DFT results

## Fe$_{7}$Co$_{5}$NiPt (Amm2, #38)
optB88-vdW results
remark: doubtful: it includes the strain energy of another functional's geometry
E$_{f}$: 0.00 eV per atom

## PtPdSi2 (Pmn21), Ga substituting for Si (site 2 of 2), 25% Ga
LAK results
N(E) within ~0.4 eV of E$_{F}$: 0.237 states/eV per atom

## SnSi2Ge3 (Imm2), (010) surface, 18.2 Å film, hydrogen-capped
HSE06@PBE results
valence band maximum below the vacuum level: 4.44 eV

## LiGaS$_{2}$ (100) (Pmn2$_{1}$, #31), 17.1 Å thick layer
GGA-PBEsol results
valence band maximum below the vacuum level: 5.99 eV

## Ga$_{4}$NP$_{3}$ (P$\bar{4}$m2, #115), neutral P on the N site (P$_{N}$), 32 atoms per supercell
r2SCAN meta-GGA results
average outward breathing displacement of the defect's nearest neighbours: 0.261 Å
maximum host-atom displacement: 0.264 Å

## HfTa$_{2}$O$_{6}$ (P$\bar{3}$m1, #164)
MACE-MPA-0 (machine-learned potential) results
remark: doubtful: it relaxed to a cell whose proportions differ from the given one's by over 8%
E$_{f}$: -2.91 eV per atom

## β-Sn$_{3}$N$_{4}$ (P6$_{3}$/m, #176)
GGA-PBEsol results
remark: doubtful
lowest q = 0 optical phonon frequency ν$_{opt}$ (minus sign if imaginary): 33.62 cm^-1

## ordered YSc$_{0.5}$In$_{0.5}$N$_{2}$ (R$\bar{3}$m, #166)
PET-OMAD-S (machine-learned potential) results
G$_{H}$: 101.4 GPa
Hill Young's modulus E$_{H}$: 253.2 GPa
second-order elastic constant C$_{11}$: 323.7 GPa
second-order elastic constant C$_{12}$: 100.0 GPa
second-order elastic constant C$_{13}$: 87.89 GPa
second-order elastic constant C$_{33}$: 311.5 GPa

## calcite-type GaBO$_{3}$, Ge substitutional on B (Ge$_{B}$), on 1 of 8 sublattice sites
SevenNet-l3i5 (machine-learned potential) results
substitution energy E$_{sub}$: 4.24 eV

## ordered Ta$_{0.5}$Nb$_{0.5}$C (110) (P4/mmm, #123), 4.4 Å thick layer
DFT-LDA results
WF: 3.71 eV

## HfTaTe$_{4}$ (P2/m, #10), two-dimensional structure, 2-layer
PBE+rVV10L results
N(E) within ~0.2 eV of E$_{F}$: 0.516 states/eV per atom

## Ni2MnIn (Fm-3m)
DFT-LDA results
volume per atom: 12.9 Å³/atom
experiment: volume 14.01 Å³/atom (diffraction)

## ScAg, (110)-oriented slab, ~12 Å thick, outermost Sc replaced by Mg
PW91 results
N(E) within ~0.2 eV of E$_{F}$: 0.769 states/eV per atom

## YCl (R$\bar{3}$m, #166)
r²SCAN+D3(BJ) results
volume per atom: 28.0 Å³/atom

## TaNb2VC3 (R3m), neutral Nb vacancy (3-fold site), 28-atom cell
GGA-PBE results
N(E) within ~0.4 eV of E$_{F}$: 0.485 states/eV per atom

## KCrS$_{2}$ (11$\bar{2}$0) (R$\bar{3}$m, #166), 7.2 Å thick layer
DFT-LDA results
remark: doubtful: it includes the strain energy of another functional's geometry
E$_{surf}$: 0.79 J m-2

## ordered ZnSe$_{0.25}$S$_{0.5}$Te$_{0.25}$ (Amm2, #38)
PET-MAD-S 1.6 (machine-learned potential) results
G$_{H}$: 29.78 GPa
Hill Young's modulus E$_{H}$: 77.09 GPa
maximum zone-centre phonon frequency ω$_{max}$ of the modelled cell: 288.3 cm^-1
Zn$_{4}$Se$_{3}$Te–Zn$_{4}$S$_{3}$Te mixing energy (Amm2 endmembers as reference): 0.851 meV atom⁻¹
Poisson's ratio (Hill): 0.294
polycrystalline longitudinal sound velocity: 4.563 km s⁻¹

## CeFeSi (100) (P4/nmm, #129), 10.0 Å thick layer
GGA-PBEsol results
average nearest-neighbor distance ⟨d$_{NN}$⟩: 2.415 Å
slab thickness d between the centres of the outermost atoms: 8.298 Å
shortest nearest-neighbor distance: 2.295 Å

## ordered Cd$_{0.5}$Hg$_{0.5}$S$_{0.5}$Se$_{0.5}$ (11$\bar{2}$0) (P3m1, #156), 8.6 Å thick layer
GGA-PBE results
valence band maximum below the vacuum level: 5.81 eV

## RhCo (P$\bar{6}$m2, #187)
GGA-PBE results
E$_{f}$: 0.05 eV per atom

## TiMoSi$_{4}$ (F222, #22), Nb substitutional on Mo (Nb$_{Mo}$), on 1 of 6 sublattice sites
PET-MAD-S 1.6 (machine-learned potential) results
substitution energy E$_{sub}$: -0.43 eV

## GeSSe (P3m1)
DFT-LDA results
volume per atom: 20.1 Å³/atom

## ordered Cd$_{0.5}$Zn$_{0.5}$Cl$_{2}$ (P2/m, #10), two-dimensional structure, 2-layer
GGA-PBE results
valence band maximum below the vacuum level: 7.85 eV

## chalcopyrite GaP$_{0.5}$As$_{0.5}$ (110), 13.7 Å thick layer
GGA-PBEsol results
E$_{surf}$: 0.80 J m-2

## CuZr$_{2}$Sb$_{3}$ (P$\bar{4}$m2, #115)
SCAN results
volume per atom: 21.7 Å³/atom
experiment: volume 22.51 Å³/atom (diffraction)

## BiTeI (P6$_{3}$mc, #186), Se substitutional on I (Se$_{I}$), on 1 of 8 sublattice sites
PBE+D3(BJ) results
remark: doubtful: the moment doesn't fit the electron count, so bands are partly filled on this k-mesh
net spin magnetic moment per cell: 0.686 μ_B
maximum spin magnetic moment on a single atom: 0.118 μ_B

## ZrTi (P-3m1), (10-10) surface, 5.3 Å film
GGA-PBEsol results
WF: 3.85 eV

## Ge$_{4}$H, two-dimensional structure, chlorine replacing the outermost hydrogen
revPBE+D3(BJ) results
valence band maximum below the vacuum level: 5.82 eV

## Sc$_{2}$AlN$_{3}$ (I4/mmm, #139)
GGA-PBE results
volume per atom: 10.6 Å³/atom

## PdTa2Se5 (Cmcm), sheet, 2 layers
PBE+D3(BJ) results
average nearest-neighbor distance ⟨d$_{NN}$⟩: 2.553 Å
thickness excluding van der Waals radii: 11.30 Å
avg. interlayer spacing: 6.455 Å

## TaNb$_{2}$W$_{3}$C$_{5}$ (Cm, #8)
GGA-PBEsol results
N(E) within ~0.4 eV of E$_{F}$: 0.387 states/eV per atom
Nb$_{3}$W$_{3}$C$_{5}$–Ta$_{3}$W$_{3}$C$_{5}$ mixing energy (Cm endmembers as reference): -4.476 meV atom⁻¹

## ordered NaMgSb$_{0.5}$As$_{0.5}$ (110) (Pmma, #51), 6.7 Å thick layer
HSE06 hybrid DFT results
calculated energy gap: 1.18 eV